Computed values

As1 In1 Se1 Zn1 [R3m, No. 160], +4.5% biaxial strain in the (0001) plane
functional: DFT (r2SCAN)
calculated band gap: 0.52 eV

In2 S1 Se1 [P2/m, No. 10]
functional: AM05
calculated band gap: 0.85 eV

Ca1 Cd3 O4 [Cmmm, No. 65], -0.5% biaxial strain in the (001) plane
functional: B1WC
calculated band gap: 1.36 eV

Cd1 Mg1 O6 Zn4 [P3, No. 143], +3% biaxial strain in the (0001) plane
functional: GW (G₀W₀@r2SCAN)
calculated band gap: 2.50 eV

Cd1 Pb2 Se1 Te2 [I4/mmm, No. 139]
functional: hybrid DFT (HSE06)
calculated band gap: 0.29 eV

C₃H₆N₈ [P-1, No. 2], at 1 GPa
functional: DD-RSH-CAM
calculated band gap: 6.99 eV

LiNbRuPb [F-43m]
functional: r2SCANh
calculated band gap: 1.19 eV

Cr2O3 [Immm], spins up-up-down
functional: PBEsol+U
calculated band gap: 1.33 eV
measured: Cr2O3 (eskolaite, R-3c): band gap 3.5 eV

zinc tin diarsenide [Amm2, No. 38]
functional: DFT-PBEsol
calculated band gap: 0.00 eV
measured: ZnSnAs2 (I-42d): band gap 0.7 eV (polycrystal, thermal gap from Arrhenius slope of high-temperature conductivity)

Cd5 Hg3 S8 [P3m1, No. 156]
functional: GLLB-SC
calculated band gap: 1.10 eV

Hg2 Mg4 Pd1 [R-3m, No. 166]
functional: WC
calculated band gap: 0.00 eV

Pd2 Ti1 Zr1 [P4/mmm, No. 123], -1.5% biaxial strain in the (001) plane, other dimensions held
functional: LAK
calculated band gap: 0.00 eV

Mg1 Pd1 Y1 [Pnma, No. 62]
functional: SCAN
calculated band gap: 0.00 eV

Ge1 Pb1 Si1 [P-3m1, No. 164], +2.4% biaxial strain in the (0001) plane, other dimensions held
functional: hybrid DFT (HSE06)
calculated band gap: 0.00 eV

ZnV2O6 [C2], -3% uniaxial strain along [100]
functional: hybrid DFT (HSE06)
calculated band gap: 4.00 eV
measured: ZnV2O6 (C2): optical gap 2.09 eV (from a Tauc plot for an indirect gap, at an unstated temperature, by diffuse reflectance, on a powder)

Cd1 Na1 S2 Tl1 [P2/c, No. 13]
functional: hybrid DFT (HSE06)
calculated band gap: 2.30 eV

C₉H₃Cl₂NO₂S [C2/c, No. 15]
functional: DFT (LDA)
calculated band gap: 2.53 eV

Cu1 Ge1 P1 Se1 [R3m, No. 160], +1.5% biaxial strain in the (10-10) plane
functional: r2SCAN-L
calculated band gap: 0.00 eV

silicon monophosphide [Pnnm, No. 58], at 8 GPa
functional: HSEsol
calculated band gap: 0.00 eV
measured: SiP (Cmc21) at ambient pressure: band gap 1.71 eV

Ag6 Au2 Mn1 [P-1, No. 2], -1% uniaxial strain along [100]
functional: PBEsol+DMFT
calculated band gap: 0.00 eV

Nb1 Se4 W1 [Pm, No. 6]
functional: GFN1-xTB (tight binding)
calculated band gap: 0.00 eV

Sn5S6Te4 [P3m1], +0.8% biaxial strain in the (0001) plane
functional: r2SCAN+D3(BJ)
calculated band gap: 0.00 eV

Hg3MgSTe3 [R3m]
functional: SG4
calculated band gap: 0.00 eV

Al2B5N4As3 [Imm2], on the lattice of Al2B5N4P3
functional: OFR2
calculated band gap: 0.00 eV

Nb2 O6 Pb1 [C2/c, No. 15]
functional: hybrid DFT (HSE06)
calculated band gap: 3.98 eV

Ca2B2SiO7 [P-421m], -2% uniaxial strain along [100]
functional: PBE0
calculated band gap: 8.50 eV

Ag2SnSSe2 [Cmc21], +2.25% shear strain between [010] and [100]
functional: B3PW91
calculated band gap: 1.25 eV

Bi2 P1 Te3 [Cm, No. 8]
functional: rVV10
calculated band gap: 0.00 eV

B3 In1 N4 [Amm2, No. 38], +1.5% biaxial strain in the (010) plane
functional: mTASK
calculated band gap: 1.74 eV

As2 Ga1 In3 Sb2 [Amm2, No. 38], +1% biaxial strain in the (010) plane
functional: hybrid DFT (HSE06)
calculated band gap: 0.00 eV

Al2 As3 In2 P1 [Cmm2, No. 35]
functional: DFT (LDA)
calculated band gap: 0.72 eV

Ag1 Lu1 Mo2 O8 [P-3m1, No. 164], at 5 GPa
functional: N12-SX
calculated band gap: 4.44 eV
measured: Ag1 Lu1 Mo2 O8 (scheelite-type, I41/a) at ambient pressure: band gap 3.08 eV